Computed values

[GW (G₀W₀@r2SCAN)] indium scandium oxide InScO3 (Imma): theoretical band gap = 2.8 eV
[DFT-HSE06] BaCaW2O8 (I-4m2), on the lattice of BaSrW2O8: theoretical minimum direct energy gap = 6.165 eV
[DFT-r2SCAN] La2AsO2 (I4/mmm): B_0 = 69 GPa
[DFT-r2SCAN] sodium cesium tantalum sulfide NaCsTa2S4 (P-3m1): volumetric mass density = 6.708 g/cm3, ⟨d_NN⟩ = 2.655 Å, a-axis length = 3.451 Å, lattice parameter c = 15.50 Å, mean Cs-site bond distance (CN = 6) = 3.371 Å
[DFT-HSE06] Ti3Si4C7 (R3m), -2% biaxial strain in the (10-10) plane: volume per atom = 11 Å3/atom
[v2-sregTM] intermetallic CrIr3 (Pm-3m), -1.5% biaxial strain in the (110) plane: net spin moment = 0.3 μB per atom
[DFT-PBEsol] BTaO4 (F-43m): formation energy = -2.6 eV/atom
[DFT (LDA)] barium platinum tungsten oxide BaPtWO6 (P312): direction-averaged optical dielectric constant = 5.181, direction-averaged n(0) = 2.276, refractive index difference n_e − n_o = -0.562
[DFT-r2SCAN] intermetallic MgCd3Zr4Zn4 (I4mm): volume per atom = 19 Å3/atom
[rev-vdW-DF2] calcium mercury iodide CaHgI2 (R-3m), +3% biaxial strain in the (11-20) plane: strain energy per atom = 4.386 meV per atom, mean biaxial stress (tension positive) = 0.524 GPa
[RS-DDH] CaLaZnNbO6 (P1): theoretical minimum direct energy gap = 5.375 eV
[DFT-HSE06] scheelite strontium tungstate (I41/a): theoretical band gap = 6.1 eV
[DFT-PBEsol] CoMgSb (F-43m) (remark: without LO-TO splitting): ω_max(Γ) = 267 cm^-1
[DFT-PBEsol] intermetallic YTaAl (P4/nmm): theoretical band gap = 0.0 eV
[AM05] intermetallic Mg2ScPd3 (P4/mmm), +3% uniaxial strain along [110], other dimensions held: DOS near E_F (about ±0.2 eV) = 0.475 states/eV per atom, strain energy per atom = 7.844 meV per atom, longitudinal stress in uniaxial tension (+) or compression (−) = 4.966 GPa
[SCAN+rVV10] Mg4IrPtAl2 (P-6m2): volume per atom = 17 Å3/atom
[HISS+SOC] vanadium nitride V3N2 (R-3c): theoretical band gap = 0.0 eV
[SCAN+rVV10] Cd5ZnSe2Te4 (P3m1): electron effective mass m* = 0.08 mₑ
[rev-vdW-DF2] TiRhPdCu (Pmmm): DOS near E_F (about ±0.2 eV) = 0.242 states/eV per atom, Fermi velocity averaged over the Fermi surface = 3.494 10⁵ m/s
[DFT-r2SCAN] intermetallic TiRh4Zn2Mg (P4/mmm), on the lattice of TiRh4Zn2Al: DOS near E_F (about ±0.2 eV) = 0.344 states/eV per atom
[SCAN+rVV10] hafnium titanium vanadium germanide HfTiV2Ge2 (I4mm): DOS near E_F (about ±0.4 eV) = 0.530 states/eV per atom
[PBEsol+SOC] Sm2ZnIn (P4/mmm): DOS near E_F (about ±0.2 eV) = 4.486 states/eV per atom, largest atomic spin magnetic moment = 5.472 Bohr magnetons, maximum absolute site-resolved orbital moment m_orb = 1.716 Bohr magnetons
[DFT-HSE06] zinc tin selenide Zn5Sn3Se8 (R-3m): formation energy = -0.5 eV/atom
[HISS+SOC] orthorhombic perovskite yttrium indium oxide, at 6 GPa: theoretical minimum direct energy gap = 5.608 eV
[r2SCAN+SOC] intermetallic Fe2PtPd (P4/mmm): DOS near E_F (about ±0.2 eV) = 0.626 states/eV per atom, largest atomic spin magnetic moment = 3.231 Bohr magnetons, maximum absolute site-resolved orbital moment m_orb = 0.092 Bohr magnetons
[r2SCAN+rVV10] CdZn3Se2Te2 (R3m): orientationally averaged effective hole mass (harmonic average) = 0.272 mₑ
[optB88-vdW] Cs2SrZn2Se2S2 (C2/m): formation energy = -1.4 eV/atom
[rVV10] C2Cl4S2 (P21/c): theoretical band gap = 2.7 eV
[DFT-HSE06] cubic CsHgCl3 (Pm-3m): volume per atom = 30 Å3/atom [lab value: volume = 32.20 Å³/atom (diffraction)]
[MS0] Zr4CO (P2/m): DOS near E_F (about ±0.2 eV) = 0.830 states/eV per atom
[DFT-HSE06] NaCdPS4 (I-4): theoretical minimum direct energy gap = 4.420 eV
[HISS] AgSn2 (Fm-3m): theoretical band gap = 0.0 eV